Au2Zn2Al, (010)-oriented slab, thickness: approx. 14 Å, indexing: ordered cell, substitution: Ni for outermost Au / HSE06 / calculated band gap 0.00 eV
Ca3RhSn3 [C2/m], (110) surface, 8.4 Å film / HSE06 / calculated band gap 0.00 eV
Ca4Au5In [P4/mmm], (110)-oriented surface, 10.1 Å thick film / r²SCAN+SOC / calculated band gap 0.00 eV
CdHg2S2Se [Cmc21], (010) surface, 10.9 Å film / HSE06 / calculated band gap 1.49 eV
Sr2Pt2Sn [C2/c] / GGA-PBEsol / calculated band gap 0.00 eV
CsMgInAs2 [C2/m], (010)-oriented surface, 4.4 Å thick film / HSE06 / calculated band gap 1.89 eV
EuFe2P2 [I4/mmm], (101)-oriented surface, 3.5 Å thick film / GGA-PBEsol / calculated band gap 0.00 eV [experiment: bulk EuFe2P2 (I4/mmm): band gap = 0 eV (metallic, no gap)]
Pd8SnSb2 [C2/m], (110)-oriented surface, 7.8 Å thick film / r²SCAN / calculated band gap 0.00 eV
In3Al6B2C [C2/m] / HSE06 / calculated band gap 0.00 eV
ZrTi2C3 [I4/mmm], (110)-oriented surface, 6.7 Å thick film / HSE06 / calculated band gap 0.00 eV
CaRuP, (100)-oriented slab, thickness: approx. 12 Å, indexing: ordered cell, substitution: Mg for outermost Ca / HSE06 / calculated band gap 0.00 eV
Ta2NbMo8 [C2/m] / MVS / calculated band gap 0.00 eV